First-principles data

With GW (G₀W₀@r²SCAN), we obtain for TaInO4 in Cmmm a calculated band gap Eg of 4.20 eV.
Calculations on the ZrCaP(001) surface in P4/nmm (7.7 Å thick film) with DFT-r2SCAN yield a calculated band gap Eg of 0.00 eV.
With DFT-HSE06, we obtain for the W2VGe3Si3(110) surface in I4mm (9.1 Å thick film) a calculated band gap Eg of 0.00 eV.
Calculations on the Mg2Ba3(101) surface in P4/mmm (4.2 Å thick film) with DFT-HSE06 yield a calculated band gap Eg of 0.00 eV.
Calculations on CoMgLi2F6 in R3 with r²SCAN+rVV10 yield a calculated band gap Eg of 1.97 eV.
With DFT-HSE06, we obtain for HgYb in Pm-3m a calculated band gap Eg of 0.00 eV.
With DFT-PBEsol, we obtain for the (100) surface of LaAuAgGe2 in I-4m2 (6.5 Å film) a calculated band gap Eg of 0.00 eV.
With HSE06+D3(BJ), we obtain for NbTe3 in Cmcm a calculated band gap Eg of 0.00 eV.
Calculations on the NiLa5Te2(010) surface in Pbam (6.3 Å thick film) with DFT-HSE06 yield a calculated band gap Eg of 0.00 eV.
With HISS+SOC, we obtain for the PtRb2Te2(100) surface in Immm (10.0 Å thick film) a calculated band gap Eg of 0.00 eV.
With DFT-HSE06, we obtain for the PdIrSr4(001) surface in C2/c (9.6 Å thick film) a calculated band gap Eg of 0.00 eV.
When GaLiO2 (Pna21) is measured, the optical gap is 5.6 eV (at an unstated temperature, on a sample made by ion exchange). With r²SCAN+D3(BJ)-ATM, we obtain for the GaLiO2(110) surface in I-42d (6.3 Å thick film) a calculated band gap Eg of 3.28 eV.
Calculations on SnPbSe2 in P21/m with PBE0 yield a calculated band gap Eg of 1.57 eV.
With DFT-PBEsol, we obtain for the (100) surface of LaRhAsO in P4/nmm (4.1 Å film) a calculated band gap Eg of 0.00 eV.
Measurements on bulk TiBaO3 (tetragonal, P4mm) find a band gap of 3.2 eV. Calculations on the TiBaO3(001) surface in C2/m (12.1 Å thick film) with DFT-HSE06 yield a calculated band gap Eg of 5.09 eV.
With DFT-PBEsol, we obtain for the ordered Cd0.75Zn0.25S0.5Se0.5(010) surface in Amm2 (10.5 Å thick film) a calculated band gap Eg of 1.03 eV.
With DFT-PBEsol, we obtain for the Tl3Ho(111) surface in Pm-3m (8.1 Å thick film) a calculated band gap Eg of 0.00 eV.
Calculations on CuSbSF2 in Cmcm with DFT-HSE06 yield a calculated band gap Eg of 3.09 eV.
Calculations on the Sc5GeTe4(100) surface in I4/m (9.1 Å thick film) with HSE12s+SOC yield a calculated band gap Eg of 0.00 eV.
With HSEsol, we obtain for InNiCoHf in F-43m a calculated band gap Eg of 0.00 eV.
With DFT-HSE06, we obtain for the ordered Zr0.8Ti0.2Zn(101) surface in P4/mmm (12.7 Å thick film) a calculated band gap Eg of 0.00 eV.
Calculations on a slab cut parallel to the (10-10) plane of AlZrMg (thickness ≈ 14 Å, indices referred to the ordered cell, Ga substituted for the outermost Al) with HISS yield a calculated band gap Eg of 0.00 eV.
Calculations on ordered LaCsSe0.5S0.5Te in Pm with SG4 yield a calculated band gap Eg of 1.53 eV.
Calculations on the (100) surface of Cd4HgSeTe4 in Imm2 (6.8 Å film) with DFT-PBEsol yield a calculated band gap Eg of 1.31 eV.